First-principles data

Q: What does LDA give for a freestanding sheet of BiSbSe3 (+1% biaxial strain in its plane)?
A: The CBM depth below vacuum is 5.20 eV.

Task: estimate the SevenNet-0+D3(BJ) (machine-learned potential) result for Cu2InAlO4 (#12) (+1% uniaxial strain along [100], other dimensions held).
Answer: strain energy per atom 1.466 meV per atom and uniaxial stress (tension positive) 3.896 GPa

Task: estimate the GGA-PBE result for GaAs (#166).
Answer: volume per atom 24.4 Å3/atom
In experiments on GaAs (F-43m), the volume is 22.59 Å³/atom (diffraction).

Task: estimate the GGA-PBE result for In2Ga2AlP5 (#160) (at 1.5 GPa).
Answer: relative volume change -2.057 %

Task: estimate the GFN1-xTB (tight binding) result for a sheet of NbSSe (+1% biaxial strain in its plane).
Answer: density of states within about 0.2 eV of the Fermi energy 1.554 states/eV per atom, strain energy per atom 1.504 meV per atom and mean in-plane stress (σxx + σyy)/2 (negative in compression) 0.693 N/m

Task: estimate the PW91 result for Sc2LuAlO6 (#146).
Answer: mh* (harmonic average over directions) 1.983 mₑ

Task: estimate the LDA result for MgZnO2 (Cm) (Cm order).
Answer: energy relative to the Pm ordering -2.261 meV per atom

Q: What does PET-OMat-S (machine-learned potential) give for Pb3Si3P8 (#174)?
A: The enthalpy of formation is 0.31 eV/atom.